| compound | space group | functional | remark | result | expt. |
|---|---|---|---|---|---|
| B6Fe2IrNi3 | No. 38 | SevenNet-0 (machine-learned potential) | doubtful: it relaxed to a cell whose proportions differ from the given one's by over 8% | VRH shear modulus G 48.52 GPa; polycrystalline Young's modulus (Hill) 136.7 GPa; ν_VRH 0.408; longitudinal sound velocity v_l (polycrystalline) 5.928 km s⁻¹; v_t (polycrystal) 2.332 km s⁻¹; θ_D from the mean sound velocity 386.3 K | - |
| zinc-blende CdSe | F-43m | DFT (LDA) | - | VRH shear modulus G 13.38 GPa; polycrystalline Young's modulus (Hill) 37.32 GPa; second-order elastic constant C11 68.08 GPa; second-order elastic constant C12 54.44 GPa; second-order elastic constant C44 20.97 GPa | CdSe (F-43m): Young's modulus = 53 GPa (film, on GaSb (211)B substrate, nanoindentation); CdSe (P63mc): shear modulus = 15.29 GPa (polycrystal, 295 K, from pulse-echo speeds of sound) |
| AlGa4InP6 | No. 156 | GFN1-xTB (tight binding) | - | VRH shear modulus G 36.41 GPa; polycrystalline Young's modulus (Hill) 93.30 GPa; second-order elastic constant C11 121.4 GPa; second-order elastic constant C12 49.31 GPa; second-order elastic constant C13 37.09 GPa; second-order elastic constant C33 151.1 GPa | - |
| LaSc2LuO6 | R3 | MACE-MPA-0+D3(BJ) (machine-learned potential) | - | VRH shear modulus G 72.20 GPa; polycrystalline Young's modulus (Hill) 185.5 GPa; second-order elastic constant C11 286.9 GPa; second-order elastic constant C12 134.8 GPa; second-order elastic constant C13 84.01 GPa; second-order elastic constant C33 174.2 GPa | - |